VCoSi (P63mc) by HSE => V/N 11.9 A^3/atom [observed: VCoSi (Pnma): volume 12.23 Å³/atom (293 K, diffraction)]
Na2YBiTeSe3 (Pm) by HSE => formation energy from the elements -1.29 eV per atom
hexagonal gadolinium oxide, +1.12% shear strain between [1-100] and [0001] by TASK => magnetization M 2.80 μ_B/atom
CsKCd2SPo2 (Cm) by LDA => VRH shear modulus G 7.84 GPa, Young's modulus (Voigt–Reuss–Hill average) 20.76 GPa, maximum zone-centre vibrational frequency of the computational cell 314.1 cm^-1, mixing enthalpy with respect to C2/m Cs2Cd2SPo2 and C2/m K2Cd2SPo2 -1.012 meV atom⁻¹, Poisson's ratio νH in the Hill approximation 0.324, speed of sound (longitudinal, polycrystalline) 2.276 km s⁻¹
Mn3SnGe2 (P6/mmm) by HSE12s (remark: doubtful: it relaxed to a cell whose proportions differ from the given one's by over 8%) => computed band gap Eg 0.00 eV
Ge6SiC (R3m) by HISS => computed band gap Eg 0.00 eV
VNi5 (P4/mmm) by r2SCAN+rVV10 => D(E) averaged from about 0.2 eV below to about 0.2 eV above EF 1.099 states/eV per atom, spin polarisation in the vicinity of the Fermi level -48.55 %, highest spin moment of any atom 0.791 μB
TaV2Ru3Co3Pt3 (P-1) by optPBE-vdW => V/N 13.6 A^3/atom